Calculated properties

SrPtCd6 [P4/mmm] / MACE-MPA-0 (machine-learned potential) / formation energy: -0.24 eV/atom
triclinic C₂₈H₂₄N₂O₄Se₄ [P1̄] / BLYP+D3 (remark: doubtful: it includes the strain energy of another functional's geometry) / formation energy: -0.13 eV/atom
orthorhombic RuWSc [Imma] / DFT (PBEsol) / volume: 16.9 Å³ per atom
hexagonal Sn₂Zr [P6₄22] / DFT (PBEsol) / formation energy: -0.53 eV/atom
TaCoSi [R-3m] / SevenNet-l3i5 (machine-learned potential) / wavenumber of the lowest-lying optical phonon at the Brillouin zone centre (negative if imaginary): 122.1 cm-1
hexagonal ZnMg₂BN₃ [P6₃/mmc] / PET-OMat-S (machine-learned potential) / modulus of rigidity (Hill average): 42.24 GPa / VRH-averaged elastic modulus E: 112.2 GPa / elastic tensor component C11: 178.0 GPa / elastic tensor component C12: 88.70 GPa / elastic tensor component C13: 52.31 GPa / elastic tensor component C33: 241.5 GPa
trigonal Al₂NbMo₃N₂ [P3m1] / rSCAN / N(E) within ~0.2 eV of EF: 0.735 states/eV per atom
cubic Zn₇Ta [Fm3̄m] / AM05 / volume: 14.2 Å³ per atom
orthorhombic CSe [Pnma] / r2SCAN+rVV10 (remark: doubtful) / direction-averaged hole mass mh (harmonic mean): 1.998 mₑ
pyrochlore Sn₂Bi₂O₇, -2% [110] uniaxial strain / M08-SO / strong optical absorption onset E_onset at 10 μm⁻¹: 7.103 eV / reflectance (589 nm): 11.31 % / real part of the complex refractive index at 589 nm: 2.014 / extinction coefficient at 589 nm: 0.000 / real part of the complex refractive index at 193 nm: 2.505 / extinction coefficient at 193 nm: 0.000
RbMgSb [P4/nmm] / PBEsol+D3(BJ) / conduction-band effective mass: 0.24 mₑ
tetragonal MoPbO₄ [I4₁/a], P = 16 GPa / GLLB-SC / conduction-band effective mass: 1.16 mₑ
VPb [P213] / HSE06 hybrid DFT / wavenumber of the lowest-lying optical phonon at the Brillouin zone centre (negative if imaginary): 42.85 cm-1
CsCl-type CsBr [Pm-3m], -2.4% biaxial strain in the (110) plane, other dimensions held / TPSS / calculated band-gap energy: 4.76 eV; vs measured: unstrained CsBr (Pm-3m): band gap 7.3 eV
CaGa4O7 [C2/c] / DD-r2SCANH / calculated band-gap energy: 5.92 eV
tetragonal Pt₂Co₂Ir [P4/n] / MACE-MPA-0 (machine-learned potential) / bulk modulus K: 257 GPa
HgCl2 [R-3m], on the lattice of CdCl2 / rev-vdW-DF2 / elastic tensor component C33: 31.85 GPa / elastic tensor component C44: 5.57 GPa / Poisson's ratio (Voigt–Reuss–Hill average): 0.378
orthorhombic GaInPAs [Pmm2], biaxial ε∥ = +1.6%, (001) plane / HSE06 hybrid DFT / calculated band-gap energy: 1.06 eV
SnPb4Se5 [R-3m] / DFT (PBEsol) / formation energy: -0.52 eV/atom
ReCl6 [P-31m], +1% biaxial strain in the (0001) plane / TASK / N(E) within ~0.2 eV of EF: 0.512 states/eV per atom / spin polarization near the Fermi level: 100 % / highest spin magnetic moment among all atomic sites: 1.128 Bohr magnetons
monoclinic Hg₂MgTe₃ [Cc] / DFT (PBEsol) / Debye temperature from elastic constants: 145.2 K
CaNiBr6 [R-3] / PBEsol+U / volume: 25.6 Å³ per atom
monoclinic Sn₄Ir₃ [C2/m], -1.2% [100] uniaxial strain / PET-OMAD-S (machine-learned potential) / strain energy: 1.431 meV atom⁻¹ / σ_uniaxial (tensile > 0): -1.856 GPa
TiO2 [P63/mmc] / r2SCAN meta-GGA / formation energy: -3.22 eV/atom; vs measured: TiO2 (phase not stated): formation enthalpy -939.7 kJ/mol (298.15 K)
trigonal Al₃Ni₂Ru₄Ti₃ [P3̄m1] / DFT (PBEsol) / magnetic moment per atom: 0.04 μB/atom
Mn5Fe [Amm2] / DFT (PBEsol) / formation energy: -0.05 eV/atom
Pb3Be2S5 [I4/mmm] / r2SCAN meta-GGA / direction-averaged hole mass mh (harmonic mean): 3.871 mₑ
trigonal Sn₄Zn₂Se₅Te [P3m1] / DFT (PBEsol) / volumetric mass density: 6.453 g/cm^3 / mean distance to the closest neighbouring atom: 2.831 Å / unit-cell edge length a: 4.092 Å / unit-cell parameter c: 20.02 Å / mean distance d_avg of the 6 nearest atoms from the Zn site: 2.749 Å
BaSiCl6 [Fm-3m] / PBEsol+D3 (remark: doubtful: it includes the strain energy of another functional's geometry) / formation energy: -1.58 eV/atom
rhombohedral HgMn₂C [R3̄m] / PET-OMat-S (machine-learned potential) / bulk modulus K: 102 GPa
tetragonal HgS [I4̄m2] / r2SCAN meta-GGA / volumetric mass density: 7.384 g/cm^3 / mean distance to the closest neighbouring atom: 2.571 Å / unit-cell edge length a: 4.199 Å / unit-cell parameter c: 5.934 Å / mean distance d_avg of the 4 nearest atoms from the Hg site: 2.571 Å; vs measured: HgS (alpha, P3121): density 8.1 g/cm³ (298 K)
trigonal AlIn₅Sb₃As₃ [P3m1] / DFT (PBEsol) / bulk modulus K: 50 GPa